Calculated properties

orthorhombic Sc1 Sr1 Te4 Y1 (Pnma, orthorhombic) / an optimally tuned hybrid (PBE-based, with a spin-orbit correction) / theoretical smallest vertical gap minus fundamental gap at the optimally tuned hybrid level: 0.00 eV
SrNiIn4 (Cmcm) / r2SCAN, with independent particles / extinction coefficient k of the film at 193 nm: 1.89 / film n at 193 nm: 0.75
trigonal Cr1 O6 Sc1 Te1 (P321, trigonal), temperature: 300 / hybrid DFT (HSE06) (remark: without scattering by spins) / largest principal value of the lattice thermal conductivity tensor at room temperature (HSE06, phonon BTE): 13.78 W/m-K / direction-averaged LTC in the isotopically pure limit at room temperature (phonon BTE at the HSE06 level): 13.66 W/m-K / a-axis lattice thermal conductivity at room temperature (BTE, HSE06): 13.78 W/m-K / κph,b (300 K, HSE06 BTE): 13.78 W/m-K / lattice part of the thermal conductivity parallel to c at room temperature (Boltzmann transport theory, HSE06 hybrid DFT): 12.81 W/m-K
monoclinic Ge1 In1 Ni2 (P2_1/m, monoclinic) / DFT (r2SCAN) / λ⟨ω²⟩: 98.3 meV² / logarithmic average phonon frequency ω_log in r2SCAN, including any spin-orbit correction: 13.9 meV
cubic Ag1 Pd7 (Fm-3m, cubic) / DFT (r2SCAN) / D_calc: 11.63 g/cm^3 / energy above the lowest-energy combination of other phases: 3 meV/atom / E_coh: 3.96 eV atom⁻¹ / D(EF): 1.14 per eV per atom
double perovskite Ca2NiWO6, (111) slab / r2SCAN+U / E_surf: 1.23 J/m^2
cubic Ga3 Ru4 W1 (Im-3m, cubic) / rev-vdW-DF2 / D_calc: 11.84 g/cm^3 / energy above the lowest-energy combination of other phases: 34 meV/atom / D(EF): 0.54 per eV per atom
orthorhombic Cl5 In2 Sc1 (Pnma, orthorhombic) / r2SCAN+rVV10 / DOS effective mass of electrons mde: 5.67 m0 / density of states effective mass of holes mdh: 6.06 m0 / smallest vertical gap to the next band up among states near the conduction band edge: 0.00 eV / effective electron mass mn* in the direction of lowest mass: 0.88 m0 / abs(Ec↑ − Ec↓): 0.00 eV / energy separation to the next conduction band at the CBM: 0.00 eV
tetragonal Cu2 O8 Sr5 (I4/mmm, tetragonal) / r2SCAN's bands fitted to HSE06's (with spin-orbit coupling) / band gap used in the calculation (HSE06 with spin-orbit coupling): 2.00 eV
tetragonal S1 Te4 Zn5 (I-4, tetragonal), temperature: 600, bands: hse06, carriers: electrons, doping: 19 / phonons at Γ and the response to a field (r2SCAN+rVV10) / ε_static as supplied to AMSET: 10.2 / effective PO phonon energy ħω_PO: 29 meV
orthorhombic Ba1 Ni10 P6 (Cmce, orthorhombic) / DFT (r2SCAN) / net magnetic moment μ: 0.00 μB/atom
CoIn8 (I422) / DFT (r2SCAN) / D_calc: 7.26 g/cm^3 / E_coh: 2.62 eV atom⁻¹ / D(EF): 0.48 per eV per atom
orthorhombic perovskite NdGaO3, gap: HSE06, wavelength: 589, thickness: 500 / r2SCAN with independent particles and HSE06's gap / polarization anisotropy of the absorption onset: 0.12 eV / optical absorption coefficient α at 589 nm: 0.00 per μm / theoretical maximum solar cell efficiency for a film 500 nm thick: 0.0 % / electronic contribution to the relative permittivity at the independent-particle level: 4.13 / Abbe number: 45.9 [lab value: electronic permittivity = 4.08 (along b, 295 K, infrared generalized ellipsometry)]
orthorhombic S2 Te1 Y2 (Pnma, orthorhombic), temperature: 300 / DFT (r2SCAN) / c-axis κ_lat at room temperature from first-principles Boltzmann transport (r²SCAN): 2.76 W/m-K
tetragonal Ba2 O5 Se1 (I4mm, tetragonal) / r2SCAN with independent particles and HSE06's gap, at long wavelengths / long-wavelength birefringence in the independent-particle approximation: 0.055 / n(0) (IPA): 1.80
CuMnGaSe3 (Cc) / DFT (r2SCAN) / largest site-resolved magnetic moment: 4.23 μB / volume magnetization μ0M: 0.00 T / ferromagnetic stabilization energy relative to the lowest competing magnetic order: -47 meV per magnetic atom
Ca2InPN4 (Pmn21) / hybrid DFT (HSE06) / theoretical electronic band gap: 2.12 eV
EuCO3 (Pnma) / DFT (r2SCAN) (remark: the magnetic order is undecided) / net magnetic moment μ: 1.40 μB/atom
tetragonal Cu1 Pd6 Zr1 (P4/mmm, tetragonal), (101) slab / DFT (r2SCAN) / E_surf: 1.81 J/m^2
monoclinic N2 O1 S3 (Cc, monoclinic), (130) slab / r2SCAN+rVV10 (remark: perhaps lowered by a distortion) / E_surf: 0.21 J/m^2
tetragonal C1 Ca1 Co1 (P4_2/mmc, tetragonal) / DFT (r2SCAN) / volume per atom: 16.3 Å³ per atom
rhombohedral Te2 Tl1 Tm1 (R-3m, rhombohedral) / an optimally tuned hybrid (remark: 4f levels left out) / theoretical electronic band gap: 1.31 eV
orthorhombic Ga1 P1 Y2 (Cmcm, orthorhombic) / DFT (r2SCAN) / formation energy per atom: -1.31 eV atom⁻¹
monoclinic C1 O5 Sc5 (C2/m, monoclinic) / DFT (r2SCAN) / rigidity modulus: 116 GPa / elastic modulus (E): 285 GPa